compound	space group	case	functional	remark	result	experiment
ordered Sn0.8Ge0.2S0.2Se1.8	Cm, #8	-	r²SCAN+D3(BJ)+SOC	-	computed lowest direct bandgap 0.763 eV	-
TiNiSi(10-10) surface	P-62m, #189	film 15.7 angstroms in thickness	BEEF-vdW	doubtful: it includes the strain energy of another functional's geometry	γ_surf 2.64 J/m²	-
B2 rhodium aluminide	-	lithium at the rhodium position (Li(Rh)), site fraction 1/32	r²SCAN+rVV10+SOC	-	N(E) within ~0.4 eV of EF 0.279 states/eV per atom	-
CrIr2	Cmcm, #63	-	SCAN+rVV10	doubtful: it includes the strain energy of another functional's geometry	ΔEf -0.20 eV atom⁻¹	-
Cs2NiPdC4N4Br2	I4/mmm	-	HSE06 hybrid DFT	-	magnetization M 0.14 μB/atom	-
Lu2InF7	Cmmm, #65	-	HSE06+BSE	doubtful	binding energy E_bind of the lowest momentum-direct exciton 0.995 eV	-
Fe3Pt2Ni	C2/m, #12	-	TASK	-	N(E) within ~0.2 eV of EF 0.601 states/eV per atom; spin polarisation in the vicinity of the Fermi level -50.50 %; largest single-site spin moment (m_max) 3.263 Bohr magnetons	-
Cu3AsSe4	I-42m, #121	-	rev-vdW-DF2	-	N(E) within ~0.4 eV of EF 0.399 states/eV per atom	-
TeSe2	C2/m, #12	2D form, 4 layers thick	rVV10	-	electron effective mass m* 0.17 m0	-
BiAsS3(010) surface	Pnma, #62	film 3.8 angstroms in thickness	DFT (PBEsol)	-	γ_surf 0.19 J/m²	-
ordered PbSe0.5Te0.5	Pm, #6	antimony at the tellurium position (Sb(Te)) (site 2 of 3), site fraction 1/6	HSE06 hybrid DFT	-	computed widest DOS gap near the Fermi level EF 0.686 eV; computed HOMO-LUMO gap 0.000 eV	undoped PbSe0.5Te0.5 (alloy, Fm-3m): band gap 0.3 eV (300 K, optical gap)
OsTlOCl4	C2/m, #12	2D form, 1 layer thick	DFT-LDA	-	WF 6.45 eV	-
KNaTeBr6	P312, #149	neutral native potassium interstitial (K(i)), 27 atoms per supercell, pure elements as reference	PET-OMat-S (machine-learned potential)	-	ΔEf -2.35 eV	-
TlO3Cl	R3m, #160	-	rVV10	-	electron effective mass m* 0.63 m0	-
cubic Laves phase TiCo2	-	indium at the cobalt position (In(Co)), site fraction 1/16	r2SCAN meta-GGA	-	cell length a 6.771 Å; ⟨dNN⟩ (dopant site, 6-fold coordination) 2.504 Å; ΔV/V (per-atom volumes) 9.057 %	-
La2ScTiO6(010) surface	P21/c, #14	film 5.7 angstroms in thickness	MACE-MPA-0 (machine-learned potential)	-	γ_surf 0.77 J/m²	-
Sc3Ru3ZnGa8	R3m, #160	near configuration	r2SCAN meta-GGA	-	minimum distance between the two zinc atoms 2.784 Å	-
RuIr3	P4/mmm	(110) surface, 9.5 Å film	r2SCAN meta-GGA	-	WF 5.42 eV	-
Hf2ZrIrAu2Al3	Amm2, #38	sodium at the zirconium position (Na(Zr)), site fraction 1/4	PET-OMat-S (machine-learned potential)	-	ΔE_sub 2.03 eV	-
Ta3GeN	Cmcm, #63	neutral vacancy on the tantalum sublattice (V(Ta)) (17-fold site), 30 atoms per supercell, pure elements as reference	HSE06 hybrid DFT	doubtful: it includes the strain energy of another functional's geometry	ΔEf 2.05 eV	-
Sc3P(010) surface	Pnma, #62	film 4.1 angstroms in thickness	DFT (PBEsol)	-	computed E_gap 0.00 eV	-
ordered In0.5Ga0.375Al0.125Se	P-42m, #111	cadmium at the indium position (Cd(In)), site fraction 1/8	HISS	-	N(E) within ~0.4 eV of EF 0.088 states/eV per atom	-
ZrMoSi(100) surface	Pnma, #62	film 6.9 angstroms in thickness	r2SCAN meta-GGA	-	⟨dNN⟩ 2.572 Å; geometric slab thickness excluding atomic radii 5.812 Å; shortest interatomic distance 2.426 Å	-
SrZnGa(11-20) surface	P63/mmc, #194	film 4.5 angstroms in thickness	r²SCAN+SOC	doubtful: it includes the strain energy of another functional's geometry	γ_surf 0.85 J/m²	-
CuTi2Te4	I41/amd, #141	tin at the titanium position (Sn(Ti)), site fraction 1/8	DFT (PBEsol)	-	N(E) within ~0.4 eV of EF 0.577 states/eV per atom; total spin moment ms of the cell 0.000 Bohr magnetons; largest single-site spin moment (m_max) 0.000 Bohr magnetons	-
Mn3FeCoGe3	P6322	-	MACE-MPA-0 (machine-learned potential)	-	transverse sound velocity vt of the polycrystalline aggregate 2.807 km/s; ΘD (elastic) 394.3 K	-
Ag2TeSe4	Pbam, #55	arsenic at the selenium position (As(Se)) (2-fold site), site fraction 1/16	r2SCAN meta-GGA	doubtful: the cells may differ in a second way, such as a distortion that only some of them made, so their differences needn't come from the stated change	ΔE_sub -0.28 eV	-
ordered Cd0.4Hg0.6Se0.4Te0.2S0.4	Pm, #6	-	PET-OMat-S (machine-learned potential)	-	ΔEf -0.31 eV atom⁻¹	-
W3Mo	C2/m	Pb substituting for Mo, 1 in 8	DFT (PBEsol)	-	N(E) within ~0.4 eV of EF 0.494 states/eV per atom	-
Ir3CuAl4(110) surface	P4/mmm, #123	film 10.5 angstroms in thickness	DFT (PBEsol)	doubtful	N(E) within ~0.2 eV of EF 0.372 states/eV per atom	-
TiW	Pmmn, #59	neutral vacancy on the tungsten sublattice (V(W)) (next to 8 Ti and 6 W), supercell size: 32 atoms	r2SCAN meta-GGA	-	average outward breathing displacement of the defect's nearest neighbours -0.017 Å; maximum host-atom displacement Δr_max 0.220 Å	-
scheelite-type yttrium orthovanadate	-	-	r²SCANh	-	computed E_gap 4.09 eV	YVO4 (I41/amd): band gap 3.7 eV (phosphor host, Eu activated)